Computed values

[hybrid DFT (HSE06)] AuAlS2 (P42/m), neutral S vacancy, 32-atom cell: calculated widest gap in the density of states around E_F = 3.691 eV, calculated occupied-unoccupied gap = 3.691 eV
[DD-RSH-CAM] In2S3 (R-3c), Pd substituting for In, 6.25% Pd (remark: doubtful: the step to a band edge, which was taken from another method's bands, may not hold here): calculated widest gap in the density of states around E_F = 1.078 eV [lab value: undoped In2S3 (beta, tetragonal, I41/amd): band gap = 2.0 eV (single crystal, optical absorption)]
[rVV10] ZrS₃ (zirconium trisulfide) (P2₁/m, no. 11), point defect Co_Zr, on 1 of 8 sublattice sites (remark: doubtful): calculated widest gap in the density of states around E_F = 0.389 eV [lab value: undoped ZrS3 (P21/m): band gap = 2.0 eV (roughly, at an unstated temperature)]
[DFT-PBEsol] HgZn₅Te₆ (R3, no. 146), point defect Br_Te (site 2 of 4), on 1 of 12 sublattice sites: calculated widest gap in the density of states around E_F = 0.692 eV, calculated occupied-unoccupied gap = 0.000 eV
[hybrid DFT (HSE06)] HgGeF₆ (R3̄, no. 148), point defect V_F⁰, 32-atom supercell: calculated widest gap in the density of states around E_F = 3.699 eV, calculated occupied-unoccupied gap = 0.000 eV
[MS1] α-germanium monosulfide, point defect Sb_Ge, on 1 of 16 sublattice sites: calculated widest gap in the density of states around E_F = 0.803 eV, calculated occupied-unoccupied gap = 0.000 eV [lab value: undoped GeS (Pnma): band gap = 1.8 eV (300 K)]
[DFT (r2SCAN)] PtCuPS₂ (Cmc2₁, no. 36), point defect Co_Pt, on 1 of 6 sublattice sites: calculated widest gap in the density of states around E_F = 0.202 eV, calculated occupied-unoccupied gap = 0.000 eV
[DFT (LDA)] Ti2Si5C7 (R3m), N substituting for C (site 6 of 7), 14.3% N (remark: doubtful): calculated widest gap in the density of states around E_F = 0.634 eV
[HSE03+SOC] SbAsS₃ (Pnma, no. 62): calculated widest gap in the density of states around E_F = 1.714 eV, calculated occupied-unoccupied gap = 1.714 eV [lab value: SbAsS3 (amorphous): optical gap = 1.87 eV (film, 298 K, indirect allowed Tauc fit, after 532 nm laser illumination, optical transmission)]
[hybrid DFT (HSE06)] cubic double perovskite strontium aluminum niobate, point defect Lu_Sr, on 1 of 8 sublattice sites: calculated widest gap in the density of states around E_F = 4.301 eV, calculated occupied-unoccupied gap = 0.000 eV, highest spin magnetic moment among all atomic sites = 0.266 μ_B
[DD-PBE0] ordered Mg₀.₅Zn₁.₅SnO₄ (Imm2, no. 44), point defect Cu_Zn (6-fold site), on 1 of 6 sublattice sites: calculated widest gap in the density of states around E_F = 3.763 eV, calculated occupied-unoccupied gap = 3.763 eV, net spin magnetisation per cell = 1 μ_B, highest spin magnetic moment among all atomic sites = 0.754 μ_B
[DD-RSH-CAM] wurtz-stannite copper zinc silicon sulfide: calculated widest gap in the density of states around E_F = 3.279 eV, calculated occupied-unoccupied gap = 3.279 eV [lab value: band gap = 3.25 eV (orthorhombic, wurtzite-derived)]
[DFT-PBEsol] BaV₂O₆ (barium metavanadate) (C222, no. 21): calculated widest gap in the density of states around E_F = 2.776 eV, calculated occupied-unoccupied gap = 2.776 eV
[DFT (LDA)] KBaSb (P6₃/mmc, no. 194), point defect Rb_Ba, on 1 of 12 sublattice sites: calculated widest gap in the density of states around E_F = 0.216 eV, calculated occupied-unoccupied gap = 0.000 eV
[N12-SX] RbAuCl4 (C2/c), Pt substituting for Au, 1 in 6 (remark: doubtful): calculated widest gap in the density of states around E_F = 1.529 eV [lab value: undoped RbAuCl4 (layered ABX4 type, monoclinic, C2/c): optical gap = 2.37 eV (powder absorption spectroscopy)]
[BEEF-vdW] ordered In₀.₄Al₀.₆Sb (I4̄m2, no. 119), point defect V_In⁰, 30-atom supercell: calculated widest gap in the density of states around E_F = 0.607 eV, calculated occupied-unoccupied gap = 0.000 eV
[DFT (r2SCAN)] ordered Mg₀.₅Cd₀.₅Se₀.₂₅Te₀.₇₅ (C2, no. 5): calculated widest gap in the density of states around E_F = 1.681 eV, calculated occupied-unoccupied gap = 1.681 eV
[hybrid DFT (HSE06)] M-gadolinium tantalate, point defect Ru_Ta, on 1 of 4 sublattice sites (remark: doubtful): calculated widest gap in the density of states around E_F = 2.377 eV
[hybrid DFT (HSE06)] ordered In₀.₁₂₅Al₀.₈₇₅P₀.₁₂₅As₀.₈₇₅ (Cm, no. 8), point defect V_As⁰ (site 1 of 5), 32-atom supercell: calculated widest gap in the density of states around E_F = 0.516 eV, calculated occupied-unoccupied gap = 0.000 eV
[hybrid DFT (HSE06)] Ag₂CdSiS₄ (Pmn2₁, no. 31), point defect Nb_Cd, on 1 of 4 sublattice sites: calculated widest gap in the density of states around E_F = 1.369 eV, calculated occupied-unoccupied gap = 0.522 eV, net spin magnetisation per cell = 1 μ_B, highest spin magnetic moment among all atomic sites = 0.739 μ_B [lab value: undoped Ag2CdSiS4 (Pmn21): band gap = 2.56 eV (powder, diffuse reflectance)]
[DFT (r2SCAN)] InSbSe3, neutral Sb-on-In antisite in a sheet, 35-atom cell: calculated widest gap in the density of states around E_F = 1.103 eV, calculated occupied-unoccupied gap = 1.103 eV
[hybrid DFT (HSE06)] Ca2Ta2O7 (Fd-3m), Si substituting for O (next to 4 Ca), 1 in 28: calculated widest gap in the density of states around E_F = 2.445 eV, calculated occupied-unoccupied gap = 0.882 eV, net spin magnetisation per cell = 2 μ_B
[DSH] ordered In₀.₁₂₅Ga₀.₁₂₅Al₀.₇₅N (P3m1, no. 156), point defect Si_Al (site 5 of 6), x_Si = 16.7% (remark: doubtful): calculated widest gap in the density of states around E_F = 1.019 eV, net spin magnetisation per cell = 0.360 μ_B, highest spin magnetic moment among all atomic sites = 0.074 μ_B
[SCAN0] chalcopyrite AgInS2 (I-42d): calculated widest gap in the density of states around E_F = 2.370 eV, calculated occupied-unoccupied gap = 2.370 eV [lab value: band gap = 1.9 eV (chalcopyrite, direct, at unspecified low temperature, electroreflectance)]
[DFT (r2SCAN)] Zn2STe (P3m1), neutral Te vacancy (site 3 of 4), 48-atom cell: calculated widest gap in the density of states around E_F = 0.747 eV, calculated occupied-unoccupied gap = 0.747 eV [lab value: undoped ZnS0.5Te0.5 (alloy): band gap = 2.36 eV]
[DFT (r2SCAN)] LuH₂O₂Cl (Pnma, no. 62), point defect N_O (site 1 of 2), on 1 of 16 sublattice sites: calculated widest gap in the density of states around E_F = 3.435 eV, calculated occupied-unoccupied gap = 1.292 eV
[hybrid DFT (HSE06)] MgCd₂SeTe₂ (P3m1, no. 156): calculated widest gap in the density of states around E_F = 1.397 eV, calculated occupied-unoccupied gap = 1.397 eV
[hybrid DFT (HSE06)] SrLaCuTe3 (Cmcm), Zn substituting for Cu, 1 in 6: calculated widest gap in the density of states around E_F = 1.348 eV, calculated occupied-unoccupied gap = 0.000 eV
[AK13] Tl₂Cu₂SnSe₄ (Fmm2, no. 42): calculated widest gap in the density of states around E_F = 0.627 eV, calculated occupied-unoccupied gap = 0.627 eV
[HSE06@PBE] alpha-quartz silica (P3₂21, no. 154), point defect Sb_Si, x_Sb = 11.1%: calculated widest gap in the density of states around E_F = 3.420 eV, calculated occupied-unoccupied gap = 1.848 eV, net spin magnetisation per cell = 1 μ_B, highest spin magnetic moment among all atomic sites = 0.200 μ_B [lab value: undoped SiO2 (hexagonal, P3121): band gap = 8.9 eV (direct)]
[DFT-PBEsol] AgCoF₄ (Cmmm, no. 65), point defect Ir_Co, on 1 of 4 sublattice sites (remark: not the ground state; doubtful): calculated widest gap in the density of states around E_F = 0.586 eV
[DD-r²SCANH] ordered GaSe₀.₃₇₅S₀.₆₂₅ (P3m1, no. 156), point defect V_Se⁰ (site 2 of 3), 48-atom supercell: calculated widest gap in the density of states around E_F = 1.740 eV, calculated occupied-unoccupied gap = 1.740 eV